DFT results

| formula | symmetry | system | method | volume per atom [Å³ per atom] | measured |
|---|---|---|---|---|---|
| MoNb2Zr | P4/mmm | - | vdW-DF3-opt1 | 18.0 | - |
| Ti2N | P-31m | - | DFT (PBEsol) | 11.9 | Ti2N (I41/amd): volume 12.58 Å³/atom (diffraction) |
| CdHf2N | Cmcm | - | PET-OMat-S (machine-learned potential) | 16.5 | - |
| Au2Ga2Se3Te | C2 | - | DFT (r2SCAN) | 25.7 | - |
| CdTe | - | - | PET-OMat-S+D3(BJ) (machine-learned potential) | 34.7 | volume 34.01 Å³/atom (diffraction) |
| KRbBr2F2 | Cmcm | +3% biaxial strain in the (100) plane | PET-MAD-S 1.6+D3(BJ) (machine-learned potential) | 25.9 | - |
| NbAs2 | C2/m | +0.5% biaxial strain in the (001) plane | DFT (PBEsol) | 17.8 | unstrained NbAs2 (C2/m): volume 18.01 Å³/atom (295 K, diffraction) |
| LT-PtTiGe | - | -3% biaxial strain in the (110) plane | MACE-MPA-0 (machine-learned potential) | 17.4 | - |